Calculated properties

Q: What does PBEsol give for Ca5 Ga2 N4 (space group Cmce, #64)?
A: The E_form is -0.86 eV atom⁻¹.

Task: estimate the PBEsol+DMFT result for a (110)-cut slab of Ru2 Ti3 W1 (film thickness ~9 Å).
Answer: long-time d-shell moment in the paramagnet (maximum over sites) 0.149 μB, instantaneous d-shell moment (maximum over sites) 1.595 μB and effective mass enhancement 1.107

Q: What does r²SCAN give for the (11-20) facet of Ag1 La1 Pb1 (space group P63mc, #186) (film 4.9 angstroms in thickness)?
A: The electron affinity (EA) is 3.62 eV.

Task: estimate the r²SCAN+SOC result for a neutral tantalum-site vacancy (next to 4 Al and 8 Ta) in Al1 Ta2 (space group I41/amd, #141) (24-atom simulation cell).
Answer: density of states within about 0.4 eV of the Fermi energy 0.552 states/eV per atom

Q: What does PBEsol give for Na3LiAu4Br8 (space group R-3m)?
A: The electron effective mass m* is 0.42 m_0.

Task: estimate the HSE06 result for C38-type MnAlGe.
Answer: density of states within about 0.4 eV of the Fermi energy 0.291 states/eV per atom, electron spin polarization in an energy window around EF -17.54 % and largest local spin magnetic moment μ_spin 3.853 μB
Experiment gives it an ordered moment of 1.4 μB (powder, for Mn, neutron diffraction).

Task: estimate the optB88-vdW result for a (010) film of KCNS (about 13 Å thick, with Se for the outermost S).
Answer: calculated VBM–CBM gap 3.98 eV

Q: What does r²SCAN+D3(BJ) give for a 2D form of Br6 Li2 U1 (space group P-31c, #163) (1-layer-thick film) (remark: not the ground state; doubtful)?
A: The calculated VBM–CBM gap is 1.07 eV.

Q: What does HSE06 give for a neutral Zr vacancy in ZrRhNiIn (space group F-43m) (32-atom cell)?
A: The density of states within about 0.4 eV of the Fermi energy is 0.604 states/eV per atom.

Task: estimate the WC result for a (001)-cut slab of Mg1 Sb1 Zr1 (≈7-Å-thick layer, indices in the ordered crystal's lattice basis).
Answer: density of states within about 0.2 eV of the Fermi energy 0.544 states/eV per atom

Q: What does HSE06 give for the (11-20) facet of delafossite CuAlO2 (space group R-3m, #166) (film 5.7 angstroms in thickness)?
A: The ionization potential (IP) is 5.44 eV.

Task: estimate the PBEsol result for a palladium-on-platinum substitution (6-fold site) in Pt5 Pu1 (space group F-43m, #216) (1 of 20 replaced) (remark: not the ground state).
Answer: density of states within about 0.4 eV of the Fermi energy 1.734 states/eV per atom, electron spin polarization in an energy window around EF 62.04 %, total magnetic moment per cell 15.2 μB and largest local spin magnetic moment μ_spin 4.557 μB